DFT results

With PBEsol+DMFT, we obtain for Ni₄ZnAl₃ [P4/mmm] a largest lasting moment of a d shell in the paramagnet of 0.055 μB, a largest instantaneous moment of a d shell of 0.942 μB and a mass enhancement of the quasiparticles of 1.186.
With r²SCAN+SOC, we obtain for In3BN3P [P3m1] (+2% biaxial strain in the (11-20) plane, other dimensions held) an energy relative to the unstrained cell of 12.18 meV/atom and a mean in-plane stress, positive in tension of 6.316 GPa.
With r²SCAN+D3(BJ)-ATM, we obtain for MgAl₂SeS₃ [Cm] a formation energy of -1.36 eV per atom.
With r2SCAN meta-GGA, we obtain for Ti2MnFePt4 [Cmmm] a density of states within about 0.4 eV of the Fermi level of 0.621 states/eV per atom, a spin polarisation near the Fermi level of -39.83 %, a highest zone-centre vibration of the computed cell of 289.7 cm⁻¹, a largest spin moment on one atom of 3.934 μB and an energy of mixing from TiFePt2 and TiMnPt2 in the I4/mmm structure of 5.794 meV/atom.
Calculations on NiAg₃ [C2/m] with PBEsol+DMFT yield a calculated band gap of 0.00 eV.
With PET-OMat-S (machine-learned potential), we obtain for cubic gallium antimonide a formation energy of -0.14 eV per atom. As measured, it has a formation enthalpy of -41.8 kJ/mol (298 K).
Calculations on Y3Sc2AlN6 [Cmmm] with DFT (PBEsol) yield a lowest optical phonon at the zone centre (negative if imaginary) of -286.3 cm⁻¹.
Calculations on Ti2Ni2Cu2InAl [P-4m2] with r2SCAN meta-GGA yield a density of states within about 0.2 eV of the Fermi level of 0.493 states/eV per atom.
With DFT (PBEsol), we obtain for Hf₃Ru₃BP₂ [P6̄2m] a lowest optical phonon at the zone centre (negative if imaginary) of 111.0 cm⁻¹.
Calculations on HfTiLi [P4/nmm] with DFT (PBEsol) (remark: without LO-TO splitting) yield a highest zone-center phonon frequency of 353 cm⁻¹.
Calculations on Zr₂NbC₃ [I4/mmm] with DFT-LDA yield a density of states within about 0.2 eV of the Fermi level of 0.263 states/eV per atom.
With r²SCAN-L, we obtain for HfTiAl₂ [P4/mmm] a formation energy of -0.40 eV per atom.
Calculations on LaRu2RhB2 [Cmmm] (on the lattice of YRu2RhB2) with r2SCAN meta-GGA yield a mean distance to the nearest neighbour of 2.318 Å and a mean distance from the La site to its 20 nearest neighbours of 3.127 Å.
With evGW0@r²SCAN, we obtain for magnesium thioaluminate [R3̄m] a calculated smallest direct gap of 4.160 eV. As measured, MgAl2S4 (Pnma) has an optical gap of 4.33 eV (at 13 K, by optical absorption, on a single crystal).
Calculations on InGa₂B₂P₅ [R3m] with r2SCAN meta-GGA yield a lowest optical phonon at the zone centre (negative if imaginary) of 53.30 cm⁻¹.
Calculations on Ta₃Pd [Pm3̄n] with optPBE-vdW yield a lowest optical phonon at the zone centre (negative if imaginary) of 76.74 cm⁻¹.